Calculated properties

At the PET-OMAD-S (machine-learned potential) level, Cs2Al2As2S (C2/m) shows a volume of 28.7 Å³/atom. According to Stillinger-Weber (force field), Zn2CdHgS3Se (Pm) (+2.4% biaxial strain in the (001) plane) (remark: without LO-TO splitting) has a highest Γ-point phonon frequency of 426 cm^-1. At the PBEsol level, B$_{2}$NP (P-4m2) (-3% (110) biaxial strain) shows an E$_{strain}$ of 27.90 meV per atom and an average in-plane normal stress (+ tensile, − compressive) of -18.16 GPa. According to N12, Na2TlInBr4 (P2/m) has a B$_{0}$ of 19 GPa. At the PBEsol level, KScC2O6 (R-3) shows a wavenumber of the lowest-lying optical phonon at the Brillouin zone centre (negative if imaginary) of 108.2 cm^-1, an average high-frequency dielectric constant of 2.940, a directionally averaged long-wavelength refractive index of 1.715 and a Δn (n$_{e}$ − n$_{o}$) of -0.290. At the SevenNet-0 (machine-learned potential) level, Ti2CAs (R3m) shows a B$_{0}$ of 155 GPa. According to HSE06, GeSn2S2Se4 (P3m1) has a calculated direct band gap of 1.119 eV. According to MACE-MPA-0 (machine-learned potential), Ag$_{2}$HgGeTe$_{2}$S$_{2}$ (C2) has a volume of 28.3 Å³/atom. According to OFR2, Fe6ZnGe (P4/mmm) (-0.8% biaxial strain in the (001) plane) has a DOS within ~0.2 eV of E$_{F}$ of 0.441 states/eV per atom, a spin polarization near the Fermi level of -45.13 % and a highest spin moment of any atom of 2.505 μB. At the r2SCAN+SOC level, Ti$_{8}$PbGe$_{3}$ (Imm2) (7.5 GPa) shows a volume of 15.6 Å³/atom. At the mBEEF level, Rb$_{2}$Li$_{2}$TeSe (Imma) (under uniaxial strain of +2% in the [001] direction) shows a volume of 30.0 Å³/atom. According to B1WC, Mg$_{2}$SeS (P-4m2) (SL with (m, n) = (1, 1)) has a calculated band gap E$_{g}$ of 3.77 eV. At the DD-r2SCANH level, MgCN$_{2}$ (I-42d) shows a calculated band gap E$_{g}$ of 7.22 eV. According to r2SCAN, BaPdTe2 (I-4m2) has a DOS within ~0.2 eV of E$_{F}$ of 0.396 states/eV per atom, a mean magnitude of the group velocity on the Fermi surface of 4.794 10⁵ m/s, a Hill-averaged shear modulus G$_{H}$ of 20.75 GPa, an isotropic Young's modulus in the Voigt–Reuss–Hill (VRH) scheme of 54.84 GPa, a C$_{11}$ of 85.47 GPa and a C$_{12}$ of 32.68 GPa. According to r2SCAN+D3(BJ)-ATM, Ga$_{5}$PAs$_{3}$Sb (R3m) has a volume of 23.1 Å³/atom. At the r2SCAN level, In$_{4}$BAs$_{4}$Sb (R3m) shows a ρ of 5.499 g/cm^3, an average nearest-neighbor distance of 2.502 Å, a lattice parameter along the a axis of 4.225 Å, a cell parameter along the c axis of 52.24 Å and a mean In-site bond distance (CN = 4) of 2.654 Å. According to r2SCAN, InGa$_{2}$BSb$_{3}$P (Cm) (+2% biaxial strain in (010), no Poisson relaxation) has a calculated band gap E$_{g}$ of 0.00 eV. According to vdW-DF3-opt2, ScZrW$_{4}$ (F-43m) (remark: without LO-TO splitting) has a highest Γ-point phonon frequency of 258 cm^-1. According to PBEsol, RbLi2SbBr6 (R-3, rhombohedral) (-1.6% biaxial strain parallel to (0001)) has a volume of 32.7 Å³/atom. According to r2SCAN, InAlO$_{2}$ (Pna2$_{1}$) (remark: without LO-TO splitting) has a highest Γ-point phonon frequency of 931 cm^-1. At the PET-MAD-S 1.6+D3(BJ) (machine-learned potential) level, Ca2HgZnS4 (R3m) shows a B$_{0}$ of 50 GPa. According to vdW-DF3-opt1, Mg2Ga2S3Te2 (P-3m1) has a calculated direct band gap of 1.858 eV. According to HSE06, Pd$_{3}$PtPb$_{4}$ (Pm) has a calculated band gap E$_{g}$ of 0.00 eV. At the AM05 level, wulfenite (PbMoO$_{4}$) (I4$_{1}$/a) (12 GPa) shows a volume of 13.0 Å³/atom. When PbMoO4 (I41/a) at ambient pressure is measured, the volume is 14.90 Å³/atom (diffraction). According to HSE06, Sn$_{2}$Pb$_{3}$Si$_{3}$ (Cmm2) (remark: without LO-TO splitting) has a highest Γ-point phonon frequency of 379 cm^-1. According to r2SCAN+D3(BJ), SrHfNb$_{2}$O$_{8}$ (P-3m1) (at the lattice parameters of SrHfV$_{2}$O$_{8}$) (remark: without LO-TO splitting) has a highest Γ-point phonon frequency of 1051 cm^-1. According to HSE06, Mg$_{2}$ZnO$_{3}$ (P-6m2) (+1% (0001) biaxial strain) has a calculated band gap E$_{g}$ of 3.53 eV. At the MACE-MPA-0 (machine-learned potential) level, V$_{4}$Cr (R-3m) ([11-20], [0001] shear strain component = +0.75%) shows a wavenumber of the lowest-lying optical phonon at the Brillouin zone centre (negative if imaginary) of 213.2 cm^-1. At the PBEsol level, Ag4AuSn (C2) (-1.2% uniaxial strain along [001]) shows a DOS within ~0.2 eV of E$_{F}$ of 0.264 states/eV per atom, an E$_{strain}$ of 0.800 meV per atom and an applied uniaxial stress (σ > 0 for tension) of -1.211 GPa. At the PBEsol level, ScGaO3 (R-3c) shows an enthalpy of formation of -2.62 eV per atom. At the r2SCAN level, InGa3N2As2 (P3m1) shows a volume of 17.7 Å³/atom. According to r2SCAN, AuRhCuZn (F-43m) has a ρ of 12.88 g/cm^3, an average nearest-neighbor distance of 2.619 Å, a lattice parameter along the a axis of 6.047 Å and a mean Rh-site bond distance (CN = 8) of 2.619 Å.